{"compound": "WCl4", "space_group": "C2/m", "method": "vdW-DF-cx", "total magnetic moment per atom [μB per atom]": 0.0}
{"compound": "Sc2Al", "space_group": "P63/mmc", "method": "optB88-vdW", "total magnetic moment per atom [μB per atom]": 0.0}
{"compound": "Fe2MnGa", "space_group": "Fm-3m", "method": "HSEsol", "remark": "in its own antiferromagnetic order", "total magnetic moment per atom [μB per atom]": 0.0}
{"compound": "stannite copper cobalt tin sulfide", "method": "HSEsol", "remark": "in its own antiferromagnetic order", "total magnetic moment per atom [μB per atom]": 0.0}
{"compound": "spinel cadmium chromium selenide", "space_group": "Fd-3m", "method": "PBE+U", "total magnetic moment per atom [μB per atom]": 0.9, "experimental value": "saturation moment per atom = 0.857 μB (extrapolated to 0 K)"}
{"compound": "CeRhIn5", "space_group": "P4/mmm", "method": "r2SCAN meta-GGA", "remark": "in its own antiferromagnetic order", "total magnetic moment per atom [μB per atom]": 0.0}
{"compound": "Heusler InMnCu2", "method": "DFT-LDA", "total magnetic moment per atom [μB per atom]": 0.9, "experimental value": "saturation moment per atom = 1 μB"}
{"compound": "cubic perovskite potassium cobalt fluoride", "method": "revTPSS", "remark": "in its own antiferromagnetic order", "total magnetic moment per atom [μB per atom]": 0.0}
{"compound": "Magnéli phase tetravanadium heptoxide", "method": "LAK", "total magnetic moment per atom [μB per atom]": 0.5}
{"compound": "α-Li2IrO3", "space_group": "C2/m", "method": "vdW-DF-cx", "total magnetic moment per atom [μB per atom]": 0.2}
{"compound": "alpha-sodium iridate", "method": "MS2", "total magnetic moment per atom [μB per atom]": 0.2}
{"compound": "alpha-CoI2", "space_group": "P-3m1", "method": "RPBE", "remark": "it relaxed far from the starting structure; in its own antiferromagnetic order", "total magnetic moment per atom [μB per atom]": 0.0}
{"compound": "CsOs2O6", "space_group": "Fd-3m", "method": "r2SCANh", "total magnetic moment per atom [μB per atom]": 0.0}
{"compound": "tetragonal dimanganese antimonide", "space_group": "P4/nmm", "method": "GGA-PBEsol", "total magnetic moment per atom [μB per atom]": 0.5, "experimental value": "saturation moment per atom = 0.627 μB (0 K, absolute saturation)"}
{"compound": "Fe2P-type Pd2Ge", "method": "HSE06+D3", "total magnetic moment per atom [μB per atom]": 0.0}
{"compound": "Co2FeSi", "space_group": "Fm-3m", "method": "DFT-LDA", "total magnetic moment per atom [μB per atom]": 1.2, "experimental value": "saturation moment per atom = 1.48 μB (full Heusler)"}
{"compound": "cubic Laves phase Zn2Hf", "method": "PBE0", "total magnetic moment per atom [μB per atom]": 0.3}
{"compound": "iron pyroborate", "space_group": "P-1", "method": "rev-vdW-DF2", "remark": "in its own antiferromagnetic order", "total magnetic moment per atom [μB per atom]": 0.0}
{"compound": "titanium dibromide", "space_group": "P-3m1", "method": "r2SCAN+U+rVV10", "remark": "in its own antiferromagnetic order", "total magnetic moment per atom [μB per atom]": 0.0}
{"compound": "andradite (Fe2Ca3Si3O12)", "method": "AM05", "remark": "in its own antiferromagnetic order", "total magnetic moment per atom [μB per atom]": 0.0}
{"compound": "kagome Fe3Sn2", "space_group": "R-3m", "method": "HSEsol", "total magnetic moment per atom [μB per atom]": 1.7, "experimental value": "net moment = 1.26 μB/atom (roughly, at 5 K, by magnetometry, on a single crystal)"}
{"compound": "spinel manganese ferrite", "method": "PBE+U", "total magnetic moment per atom [μB per atom]": 0.7, "experimental value": "saturation moment per atom = 0.714 μB (extrapolated to 0 K)"}
{"compound": "W5Si3-type pentavanadium trisilicide", "method": "vdW-DF-cx", "total magnetic moment per atom [μB per atom]": 0.0}
{"compound": "barium nickel tantalate", "space_group": "P-3m1", "method": "r2SCANh", "remark": "in its own antiferromagnetic order", "total magnetic moment per atom [μB per atom]": 0.0}
{"compound": "O'3-sodium nickel oxide", "space_group": "C2/m", "method": "AM05", "remark": "in its own antiferromagnetic order", "total magnetic moment per atom [μB per atom]": 0.0}
{"compound": "FeGeO6H6", "space_group": "P1", "method": "vdW-DF-cx", "total magnetic moment per atom [μB per atom]": 0.3}
{"compound": "vanadium(III) oxychloride", "space_group": "Pmmn", "method": "HSE06+D3", "remark": "in its own antiferromagnetic order", "total magnetic moment per atom [μB per atom]": 0.0}
{"compound": "iron oxychloride", "space_group": "Pmmn", "method": "r2SCAN+D4", "remark": "in its own antiferromagnetic order", "total magnetic moment per atom [μB per atom]": 0.0}
{"compound": "AuCu3-type Pt3Lu", "method": "vdW-DF2", "total magnetic moment per atom [μB per atom]": 0.0}
{"compound": "CoLuC2", "space_group": "Amm2", "method": "GGA-PBEsol", "total magnetic moment per atom [μB per atom]": 0.0}
{"compound": "HgGdCsSe3", "space_group": "Cmcm", "method": "GGA-PBEsol", "remark": "in its own antiferromagnetic order", "total magnetic moment per atom [μB per atom]": 0.0}
{"compound": "inverse Heusler GaCoFe2", "method": "OFR2", "total magnetic moment per atom [μB per atom]": 1.3, "experimental value": "GaCoFe2 (L2_1, Fm-3m): saturation moment per atom = 1.27 μB"}